With DFT-PBEsol, we obtain for CaNb2O5 (space group Pmmn, No. 59) a volume of 13.5 Å³ per atom. Calculations on PtNi3O6 (space group R3, No. 146) with r2SCAN+rVV10 (remark: not the ground state) yield a net moment of 0.40 μB per atom. With DFT-PBEsol, we obtain for Sc2In3Ga2N7 (space group I4mm, No. 107) a volume of 11.4 Å³ per atom. With DFT-HSE06, we obtain for CdZnSSe (space group P63mc) (-1% biaxial strain in the (10-10) plane) a lattice constant c of 13.26 Å, a density of 4.991 g/cm³, a mean distance to the nearest neighbour of 2.416 Å, a shortest distance from Cd to its first shell of neighbours of 2.523 Å, a longest distance from Cd to its first shell of neighbours of 2.640 Å and a strain normal to the (10-10) plane of 0.954 %. With DFT-r2SCAN, we obtain for Ir3AgCu2 (space group P3m1) (+1% biaxial strain in the (10-10) plane, other dimensions held) a density of states within about 0.2 eV of the Fermi level of 0.809 states/eV per atom, an energy relative to the unstrained cell of 4.262 meV/atom and a mean in-plane stress, positive in tension of 4.959 GPa. With MACE-MPA-0 (machine-learned potential), we obtain for AgAuGa2Se8 (space group P-1, No. 2) a volume of 23.8 Å³ per atom. Calculations on Ta3Co3Cu4 (space group P3m1, No. 156) with DFT-r2SCAN yield a lattice constant a of 2.707 Å, a lattice constant c of 21.71 Å, a density of 11.74 g/cm³ and a mean distance to the nearest neighbour of 2.583 Å. Calculations on YCuSe2 (space group C2/m) with mTASK yield a calculated smallest direct gap of 2.214 eV. Calculations on rorisite (CaFCl) (ε_biax = +2.4% in the (001) plane) with DFT-PBEsol yield a calculated smallest direct gap of 5.543 eV. With DFT-HSE06, we obtain for wolframite-type MgWO4 (space group P2/c) (-1.5% uniaxial strain along [010], other dimensions held) (remark: doubtful) a hole mass (harmonic mean over directions) of 2.256 m_e. Calculations on AuIn2 (space group Pnma, No. 62) with DFT-r2SCAN yield a volume of 22.5 Å³ per atom. When AuIn2 (Fm-3m) is measured, the volume is 22.91 Å³/atom (diffraction). With DFT-HSE06, we obtain for Cu2GaAlSe4 (space group C2, No. 5) (remark: doubtful: it includes the strain energy of another functional's geometry) an energy relative to the I-42m order of -14.04 meV/atom. With DFT-PBEsol, we obtain for CaHfN2 (space group I41/amd, No. 141) a median energy of the optical transitions of 3.444 eV. With PET-OMAD-S (machine-learned potential), we obtain for KHgTlCl6 (space group P312, No. 149) an energy of formation of -0.99 eV per atom. Calculations on Fe3Co3Pt4 (space group P3m1, No. 156) with EAM (force field) yield an elastic constant C44 of 58.65 GPa, a Poisson's ratio (Hill average) of 0.375, a longitudinal speed of sound in a polycrystal of 4.301 km/s, a transverse speed of sound in a polycrystal of 1.924 km/s and an elastic Debye temperature of 277.1 K. Calculations on CdBe7S5Se3 (space group P3m1, No. 156) with DFT-r2SCAN yield a hole mass (harmonic mean over directions) of 0.703 m_e.